zinc-blende aluminum arsenide, uniaxially strained by +1% along [001] by DFT-r2SCAN → calculated Eg^dir 2.582 eV; vs experiment: unstrained AlAs (F-43m): smallest direct gap = 3.13 eV
CuAu-ordered GaAlN₂ by GW (G₀W₀@PBE) → calculated Eg^dir 4.317 eV
AlBP2 (P-4m2), on the lattice of GaBP2 by DFT (LDA) → calculated Eg^dir 0.510 eV
wurtzite boron nitride, at 2.5 gigapascals by HSE06@PBE → calculated Eg^dir 10.03 eV; vs experiment: BN (hexagonal layered, P63/mmc): smallest direct gap = 6.36 eV (film, 300 K, photocurrent excitation spectroscopy)